Measurements on Y3Ga5O12 (Ia-3d) find a shear modulus of 92 GPa (garnet, single crystal, average from measured elastic constants, Brillouin scattering), a Young's modulus of 235 GPa (garnet, single crystal, average from measured elastic constants, Brillouin scattering), a Poisson's ratio of 0.28 (garnet, single crystal, average from measured elastic constants, Brillouin scattering), a C11 of 287 GPa (single crystal) and a C12 of 117.3 GPa (ultrasonic velocities). MS2 predicts that yttrium gallium garnet (Y3Ga5O12) (Ia-3d) has a shear modulus (isotropic average) of 84.9 GPa, an isotropic modulus of elasticity E of 219 GPa, a Poisson coefficient ν in the isotropic approximation of 0.287, a single-crystal elastic constant C11 of 277 GPa, a single-crystal elastic constant C12 of 119 GPa and a single-crystal elastic constant C13 of 119 GPa.
In experiments on CoGa3 (P42/mnm), the formation enthalpy is -118 kJ/mol, or -0.305 eV per atom (give or take 0.023, by high-temperature direct synthesis calorimetry). BLYP predicts that CoGa3 (P42/mnm) has a formation energy of -0.16 eV/atom.
RPBE gives brownmillerite Sr2Co2O5 (Ima2) a magnetic moment of 0.10 μ_B/atom.
When LaAlO3 (R-3c) is measured, the C11 is 337 GPa (Brillouin scattering and ultrasound), the C12 is 151 GPa (Brillouin scattering and ultrasound) and the C13 is 93 GPa (Brillouin scattering and ultrasound). revPBE+D3 predicts that rhombohedral perovskite lanthanum aluminum oxide has a shear modulus (isotropic average) of 91.2 GPa, an isotropic modulus of elasticity E of 235 GPa, a Poisson coefficient ν in the isotropic approximation of 0.289, a single-crystal elastic constant C11 of 318 GPa, a single-crystal elastic constant C12 of 142 GPa and a single-crystal elastic constant C13 of 95.6 GPa.